DFT results

When AgBiP2Se6 [R-3] is calculated with vdW-DF-cx, the a-axis length is 6.635 Å and the c lattice constant is 39.198 Å. Experimentally, it has a = 6.644, c = 39.636 Å (powder X-ray diffraction).
When α-KNO3 [Pnma] is calculated with PBE+D3, the electronic contribution to the dielectric constant is 2.11.
We ran revTPSS on T′-neodymium cuprate (remark: the same as without the splitting, since it is a metal in revTPSS) and found that its top Γ-point phonon frequency ν_max with the long-range dipole-dipole (LO-TO) correction is 506 cm^-1.
When α-scandium is calculated with r2SCAN+D3, the net magnetic moment μ is 0.7 μB/atom.
We ran RPBE on galena (PbS) [Fm-3m] and found that its average volume per atom is 28 Å^3/atom. Experimentally, it has a volume of 26.06 Å³/atom (250 K, diffraction).
We ran HSEsol on Ti2GaN [P63/mmc, No. 194] and found that its average volume per atom is 12 Å^3/atom.
When ordered chalcopyrite zinc tin phosphide is calculated with HSE06, the isotropic modulus of rigidity is 42.8 GPa, the isotropic Young's modulus is 107 GPa, the orientation-averaged Poisson's ratio is 0.253, the C11 is 110 GPa, the C12 is 52.8 GPa and the C13 is 53.5 GPa.
When K4Ge(P2S6)2 [C2/c, No. 15] is calculated with r2SCAN0, the average volume per atom is 27 Å^3/atom. Experimentally, it has a volume of 25.91 Å³/atom (293 K, diffraction).
We ran r2SCAN+rVV10 on iron(II) bromide [P-3m1, No. 164] and found that its a-axis length is 3.735 Å and its c lattice constant is 6.191 Å. Experimentally, it has a = 3.74, c = 6.17 Å (CdI2 type).
When calcite-type manganese carbonate is calculated with HSE06+D3 (remark: D3 may have made this false; in its own antiferromagnetic order), the net magnetic moment μ is 0.0 μB/atom.
We ran r2SCAN+D3 on Bi4O3(BO3)2 [P21/c, No. 14] and found that its average volume per atom is 13 Å^3/atom. Experimentally, it has a volume of 13.55 Å³/atom (diffraction).
When yttrium hexaboride [Pm-3m, No. 221] is calculated with r2SCAN+D3, the heat of formation is -0.5 eV per atom.
We ran r2SCAN+rVV10 on GdAs [Fm-3m] and found that its a-axis length is 5.862 Å. Experiment gives GdAs (Fm-3m) a = 5.862 Å (298 K).
When wolframite-type manganese molybdate is calculated with PBE, the electronic contribution to the dielectric constant is 12.7.
We ran MS2 on LiCAF (LiCAF) and found that its heat of formation is -3.6 eV per atom.
When pyrite-type silicon diphosphide [Pa-3, No. 205] is calculated with OFR2, the a-axis length is 5.721 Å. Experimentally, it has a = 5.704 Å (cubic pyrite-type, powder X-ray diffraction).